Simulation summary

formula	symmetry	case	theory	remark	result	observed
YFe2Zn	R3m, No. 160	-	optB86b-vdW	-	density of states N(E) averaged over approximately EF ± 0.2 eV 0.776 states/eV per atom; Fermi-surface average of vF 2.257 10⁵ m/s; spin polarization near the Fermi level -5.34 %; highest spin magnetic moment among all atomic sites 1.388 Bohr magnetons	-
Ga6N3PAs2	P31m, No. 157	-	GGA-PBEsol	without LO-TO splitting	highest phonon wavenumber at q = 0 (without LO–TO splitting) 567 cm⁻¹	-
V2MoO8	Cmm2, No. 35	under uniaxial strain of -2% in the [001] direction	r²SCAN	-	unit cell dimension a 3.651 angstrom; length of lattice vector b 19.19 angstrom; cell parameter along the c axis 4.062 angstrom; mass per unit volume 3.803 g/cm³; mean NN distance 1.721 angstrom; minimum first-shell distance around V 1.583 angstrom	V2MoO8 (Cmm2): a = 3.62, b = 19.4, c = 4.13 Å (diffraction, on the paper's own axes)
In6N3S2O	C2/m	-	r²SCAN	-	wavenumber of the lowest-lying optical phonon at the Brillouin zone centre (negative if imaginary) -144.9 cm⁻¹	-
HfGeP	P4/nmm, No. 129	-	GGA-PBEsol	-	K0 133 GPa	-
chalcopyrite copper aluminum ditelluride	-	biaxially strained by -0.8% in the (001) plane	PBEsol+D3	without LO-TO splitting	highest phonon wavenumber at q = 0 (without LO–TO splitting) 339 cm⁻¹	-
HfZn3	Pm-3m	-	GGA-PBEsol	without LO-TO splitting	highest phonon wavenumber at q = 0 (without LO–TO splitting) 195 cm⁻¹	-
Mo6RuCu	Pm-3, No. 200	-	BLYP	-	density of states N(E) averaged over approximately EF ± 0.2 eV 1.101 states/eV per atom	-
Ru4As6BiP	Cm	-	GGA-PBEsol	-	K0 160 GPa	-
K2CaH3F	Immm, No. 71	biaxially strained by +0.5% in the (001) plane	GGA-PBEsol	without LO-TO splitting	highest phonon wavenumber at q = 0 (without LO–TO splitting) 1251 cm⁻¹	-
CoBiTe	Pmn2_1, No. 31	-	HSEsol	-	calculated energy gap 0.00 eV	-
Janus SnSSe	P3m1	+2% uniaxial strain along [11-20]	rev-vdW-DF2	-	calculated Eg^dir 0.943 eV	-
Sn2CrMoS8	P3m1, No. 156	-	r2SCAN+rVV10	not the ground state	formation energy from the elements -0.50 eV atom⁻¹	-
Y3InS	Pm-3m, No. 221	-	HSE	-	density of states N(E) averaged over approximately EF ± 0.2 eV 0.407 states/eV per atom	-
zinc metagermanate ilmenite	-	cell parameters taken from ZnTiO3	LAK	-	calculated Eg^dir 2.871 eV	-
RbPBr6	C2/m, No. 12	biaxially strained by -1.5% in the (001) plane	HSE	-	atomic volume 36.6 Å^3/atom	-